How well do first-principles methods describe CdVO3 (Pnma)?

Curie-Weiss temperature
- measured: 46 K (from the magnetic susceptibility, on a polycrystal)
- calculated, r²SCAN+U: 65 K

Volume
- measured: 13.39 Å³/atom (diffraction)
- calculated, r²SCAN+U: 13.44 Å³/atom
- calculated, PET-OMat-S (machine-learned potential): 14.18 Å³/atom
- calculated, r²SCAN+rVV10: 13.21 Å³/atom
- calculated, GGA-PBE: 13.99 Å³/atom
- calculated, r²SCAN+D3(BJ): 13.23 Å³/atom
- calculated, HSE06: 13.51 Å³/atom
- calculated, r²SCAN: 13.42 Å³/atom
- calculated, PBE+U: 14.23 Å³/atom
- calculated, GGA-PBEsol: 13.36 Å³/atom

Curie temperature
- measured: 24 K
- calculated, r²SCAN+U: 33 K

Net moment
- measured: 0.2 μB/atom (roughly, at 2 K, by SQUID magnetometry, on a polycrystal)
- calculated, HSE06: 0.2 μB/atom
- calculated, PBEsol+SOC: 0.2 μB/atom
- calculated, r²SCAN+U: 0.2 μB/atom
- calculated, r²SCAN+D3(BJ): 0.2 μB/atom
- calculated, GGA-PBE: 0.2 μB/atom
- calculated, r²SCAN: 0.2 μB/atom
- calculated, BEEF-vdW: 0.2 μB/atom
- calculated, GGA-PBEsol: 0.2 μB/atom
- calculated, PBE+U: 0.2 μB/atom